niobium trialuminide [Cmmm]
functional: PET-OMat-S (machine-learned potential)
average volume per atom: 16.6 Å³/atom

intermetallic Gd5Ni6In11 [Cmmm]
functional: PBE+U
average volume per atom: 21.1 Å³/atom

CoNiCuAl3 [Cmcm]
functional: PET-OMAD-S (machine-learned potential)
average volume per atom: 12.2 Å³/atom

InLuO2Se [P2/m], under an applied pressure of 10 GPa
functional: MACE-MPA-0 (machine-learned potential)
average volume per atom: 16.8 Å³/atom

Si4GeSn3 [Cm], +1% [100] uniaxial strain
functional: PET-MAD-S 1.6 (machine-learned potential)
average volume per atom: 25.8 Å³/atom

rocksalt titanium carbide [Fm-3m]
functional: MS2
average volume per atom: 10.1 Å³/atom
experiment: volume 10.13 Å³/atom (diffraction)

HfWMo2N4 (hafnium tungsten molybdenum nitride) [C2/m]
functional: SevenNet-l3i5 (machine-learned potential)
average volume per atom: 10.7 Å³/atom

PbBeSeS [Pmm2]
functional: PBEsol
average volume per atom: 23.8 Å³/atom

MgZn3O4 (magnesium zinc oxide) [Pm], under an applied pressure of 6 GPa
functional: PBE+D3(BJ)
average volume per atom: 11.7 Å³/atom

4H-SiC [P63mc], started as P63mc (form 2)
functional: PET-OMAD-S (machine-learned potential)
average volume per atom: 10.4 Å³/atom
experiment: SiC (R3m): volume 10.35 Å³/atom (diffraction)

Ga2NP [Cm], +1.5% uniaxial strain along [001]
functional: PET-OMAD-S (machine-learned potential)
average volume per atom: 15.5 Å³/atom

HfCo3C4 (hafnium cobalt carbide) [P6_3/m]
functional: PBE
average volume per atom: 9.8 Å³/atom

SnSi2CGe2 [Imm2]
functional: PBE
average volume per atom: 19.6 Å³/atom

FeCoSi4 (iron cobalt silicide) [R-3m]
functional: PET-OMat-S (machine-learned potential)
average volume per atom: 13.0 Å³/atom

KLaSn2O6 (potassium lanthanum tin oxide) [Fm-3m]
functional: r2SCAN
average volume per atom: 13.3 Å³/atom

CsKMnF6 (cesium potassium manganese fluoride) [Cmcm]
functional: PBE+U
average volume per atom: 17.8 Å³/atom

In2AsSb [P-4m2]
functional: MACE-MPA-0 (machine-learned potential)
average volume per atom: 32.9 Å³/atom

YIn3O6 [R3]
functional: PBEsol
average volume per atom: 13.2 Å³/atom

intermetallic Cu2CoNi [Fm-3m], under an applied pressure of 6 GPa
functional: LDA
average volume per atom: 10.3 Å³/atom

SrCaNb2O6 (strontium calcium niobium oxide) [Fm-3m]
functional: MACE-MPA-0 (machine-learned potential)
average volume per atom: 13.4 Å³/atom

CuNbO3 (copper niobium oxide) [R-3c], under an applied pressure of 6 GPa
functional: PET-OMat-S (machine-learned potential)
average volume per atom: 11.1 Å³/atom
experiment: CuNbO3 (C2/m) at ambient pressure: volume 13.54 Å³/atom (diffraction)

intermetallic HfZr [P-6m2], under an applied pressure of 1.5 GPa
functional: MACE-MPA-0 (machine-learned potential)
average volume per atom: 22.7 Å³/atom

chalcopyrite silver indium selenide
functional: PBEsol
average volume per atom: 27.3 Å³/atom
experiment: volume 27.27 Å³/atom (diffraction)

MgZnBi4O12 (magnesium zinc bismuth oxide) [Pm]
functional: PET-OMat-S+D3(BJ) (machine-learned potential)
average volume per atom: 13.6 Å³/atom

HfRhGe (hafnium rhodium germanide) [P-62m]
functional: r2SCAN
average volume per atom: 16.2 Å³/atom

TiHfCN [P4/mmm], +1.5% biaxial strain in the (001) plane
functional: MACE-MPA-0 (machine-learned potential)
average volume per atom: 11.3 Å³/atom

BST50 [Pm]
functional: PBE
average volume per atom: 12.9 Å³/atom

CdPbPF [P4/nmm]
functional: rVV10
average volume per atom: 20.9 Å³/atom

SnGe3 (tin germanide) [P3m1], under biaxial strain of +1.5% in the (11-20) plane
functional: vdW-DF-cx
average volume per atom: 27.3 Å³/atom

FeB-type titanium monosilicide, +3% [100] uniaxial strain
functional: PBEsol
average volume per atom: 14.7 Å³/atom

Fe2Co2N (iron cobalt nitride) [P4/mmm], under biaxial strain of -1.2% in the (001) plane
functional: PBE
average volume per atom: 10.4 Å³/atom

TaNbB2 [Amm2], +3% uniaxial strain along [100]
functional: PBEsol
average volume per atom: 11.3 Å³/atom